Simulation summary

MgZnSe2 [R3m] by PBEsol -> elastic stiffness constant C33 97.08 GPa, elastic stiffness constant C44 15.95 GPa, direction-averaged hole mass mh (harmonic mean) 0.300 m_e
hexagonal H₄NF by PBEsol -> elastic stiffness constant C33 43.85 GPa, elastic stiffness constant C44 5.55 GPa, Poisson's ratio from the Hill-averaged bulk and shear moduli 0.410, longitudinal wave speed cL in a polycrystal 6.356 km s⁻¹, S-wave velocity of the polycrystalline material 2.481 km s⁻¹, θD from the mean sound velocity 388.8 K
WMoSe4 [P-6m2] by rev-vdW-DF2 -> elastic stiffness constant C33 50.07 GPa, elastic stiffness constant C44 16.98 GPa, Poisson's ratio from the Hill-averaged bulk and shear moduli 0.207
CdGeBr₆ [R3, rhombohedral] by PBE+D3(BJ) -> elastic stiffness constant C33 19.77 GPa, elastic stiffness constant C44 4.53 GPa, Poisson's ratio from the Hill-averaged bulk and shear moduli 0.283
PdK₂C₂ [P3̄m1, trigonal], on the lattice of Rb2PdC2 by PBEsol -> elastic stiffness constant C33 251.3 GPa, elastic stiffness constant C44 4.03 GPa, Poisson's ratio from the Hill-averaged bulk and shear moduli 0.284
Ga2O3 [R-3], on the lattice of Al2O3 by PBEsol -> elastic stiffness constant C33 375.3 GPa, elastic stiffness constant C44 93.26 GPa, Poisson's ratio from the Hill-averaged bulk and shear moduli 0.329, longitudinal wave speed cL in a polycrystal 8.105 km s⁻¹, S-wave velocity of the polycrystalline material 4.088 km s⁻¹, θD from the mean sound velocity 656.1 K [measured: unstrained Ga2O3 (C2/m): Debye temperature = 738 K; unstrained Ga2O3 (β, C2/m): Poisson's ratio = 0.295 (Voigt average from measured single-crystal stiffnesses)]
SnBi₂CaO₆ [R3̄, rhombohedral] by PBE -> elastic stiffness constant C33 125.9 GPa, elastic stiffness constant C44 39.68 GPa, Poisson's ratio from the Hill-averaged bulk and shear moduli 0.243, longitudinal wave speed cL in a polycrystal 4.242 km s⁻¹, S-wave velocity of the polycrystalline material 2.472 km s⁻¹, θD from the mean sound velocity 326.6 K
alpha-cristobalite-like carbon dioxide [P4₁2₁2, tetragonal] by PBEsol -> elastic stiffness constant C33 217.1 GPa, elastic stiffness constant C44 195.4 GPa, Poisson's ratio from the Hill-averaged bulk and shear moduli 0.121, longitudinal wave speed cL in a polycrystal 9.962 km s⁻¹, S-wave velocity of the polycrystalline material 6.543 km s⁻¹, θD from the mean sound velocity 1089 K [measured: CO2 (Pa-3): Poisson's ratio = 0.26 (80 K), longitudinal speed of sound = 2.9 km/s (80 K, sound velocity measurement by Yamashita and Kato), transverse speed of sound = 1.65 km/s (80 K, sound velocity measurement by Yamashita and Kato); CO2 (solid, Pa-3): Debye temperature = 140 K (calorimetric, from low-temperature heat capacity)]
magnesium silicon nitride [R3m, rhombohedral] by PBE+D3(BJ) -> elastic stiffness constant C33 367.9 GPa, elastic stiffness constant C44 56.47 GPa
ordered Ta₀.₂₅Nb₀.₇₅P [R3̄m, rhombohedral] by PBEsol -> elastic stiffness constant C33 251.7 GPa, elastic stiffness constant C44 146.7 GPa, Poisson's ratio from the Hill-averaged bulk and shear moduli 0.298, longitudinal wave speed cL in a polycrystal 6.298 km s⁻¹, S-wave velocity of the polycrystalline material 3.376 km s⁻¹, θD from the mean sound velocity 447.1 K
ordered Al₀.₅Ga₀.₅N [R3̄m, rhombohedral] by PBE -> elastic stiffness constant C33 559.0 GPa, elastic stiffness constant C44 132.9 GPa, Poisson's ratio from the Hill-averaged bulk and shear moduli 0.214, longitudinal wave speed cL in a polycrystal 8.874 km s⁻¹, S-wave velocity of the polycrystalline material 5.352 km s⁻¹, θD from the mean sound velocity 844.2 K
Ga2TeSe [P3m1] by rev-vdW-DF2 -> elastic stiffness constant C33 30.05 GPa, elastic stiffness constant C44 9.62 GPa, Poisson's ratio from the Hill-averaged bulk and shear moduli 0.245
AgLi₃ [I4/mmm, tetragonal] by PBEsol -> elastic stiffness constant C33 32.26 GPa, elastic stiffness constant C44 23.20 GPa, Poisson's ratio from the Hill-averaged bulk and shear moduli 0.324, longitudinal wave speed cL in a polycrystal 3.629 km s⁻¹, S-wave velocity of the polycrystalline material 1.852 km s⁻¹, θD from the mean sound velocity 244.7 K
calcium magnesium nitride [P3̄m1, trigonal] by r2SCAN -> elastic stiffness constant C33 193.3 GPa, elastic stiffness constant C44 97.84 GPa, Poisson's ratio from the Hill-averaged bulk and shear moduli 0.201, longitudinal wave speed cL in a polycrystal 8.686 km s⁻¹, S-wave velocity of the polycrystalline material 5.313 km s⁻¹, θD from the mean sound velocity 741.3 K
ordered Sr₀.₅Ca₀.₅O [R3̄m, rhombohedral] by LDA -> elastic stiffness constant C33 213.7 GPa, elastic stiffness constant C44 84.01 GPa
In₂YN₃ [P3̄m1, trigonal] by LDA -> elastic stiffness constant C33 329.8 GPa, elastic stiffness constant C44 85.20 GPa, Poisson's ratio from the Hill-averaged bulk and shear moduli 0.274, longitudinal wave speed cL in a polycrystal 6.386 km s⁻¹, S-wave velocity of the polycrystalline material 3.561 km s⁻¹, θD from the mean sound velocity 504.8 K